baddeleyite-type TiO2 (P2_1/c, No. 14), external pressure of 7.5 GPa by DFT-PBEsol → V/N 9.2 Å^3/atom [expt.: TiO2 (P21/c) at ambient pressure: volume = 8.68 Å³/atom (diffraction)]
B2 MnZn by SevenNet-0 (machine-learned potential) (remark: not the ground state) → polycrystalline shear modulus in the Voigt-Reuss-Hill approximation 21.12 GPa, Hill-averaged Young's modulus 57.83 GPa, stiffness matrix element C11 85.74 GPa, stiffness matrix element C12 67.29 GPa, stiffness matrix element C44 36.42 GPa, ν_H 0.369
zinc tin oxide ZnSnO2 (Pm, No. 6) by MACE-MPA-0 (machine-learned potential) → formation energy from the elements -1.28 eV/atom
montroydite (HgO), strained +2.25% in shear between [001] and [100] by MACE-MPA-0+D3(BJ) (machine-learned potential) → strain-induced change in total energy 0.221 meV per atom, σ_shear 0.187 GPa
In3Al2P5 (I-4m2), -2% biaxial strain in the (001) plane by r2SCAN+D4 → theoretical smallest valence-to-conduction band gap at the same k-point 1.698 eV [expt.: In3Al2P5 (alloy, P63mc): band gap = 2.23 eV (nanostructure, 300 K, photoluminescence)]
strontium calcium tin oxide SrCaSn2O6 (Fm-3m, No. 225), external pressure of 2.5 GPa by PET-MAD-S 1.6 (machine-learned potential) → V/N 13.0 Å^3/atom
potassium molybdenum sulfide KMoS2 (P-1, No. 2), +2% [100] uniaxial strain, lateral dimensions fixed by DFT-PBE → effective mass of electrons 0.64 m0
alpha-CsCl, +1.5% isotropic strain within the (001) plane by DFT-PBEsol → static ε_r 9.0 [expt.: unstrained CsCl (Pm-3m): static permittivity = 7.2 (infrared reflectivity oscillator fit)]
gallium aluminum arsenide GaAlAs2 (P3m1, No. 156), +4.5% (0001) biaxial strain, out-of-plane dimension fixed by DFT-PBEsol (remark: doubtful: the gap is so narrow that the bands may be inverted) → harmonic mean of the directional hole effective masses 0.080 m0
Li2CuTeS3I (Cm, No. 8) by DFT-PBE → theoretical bandgap 1.10 eV
AuCdSn2 intermetallic (P-6m2, No. 187), ε_[11-20] = -2.4%, uniaxial by DFT-PBE → density of states N(E) averaged over approximately E_F ± 0.2 eV 0.471 states/eV per atom, strain-induced change in total energy 1.385 meV per atom, axial stress under uniaxial loading (tensile positive) -0.519 GPa
wurtzite MgSe (P6_3mc, No. 186), +4.5% isotropic strain within the (11-20) plane by DFT-PBEsol → lattice strain Δd/d_0 of the (11-20) planes -4.065 %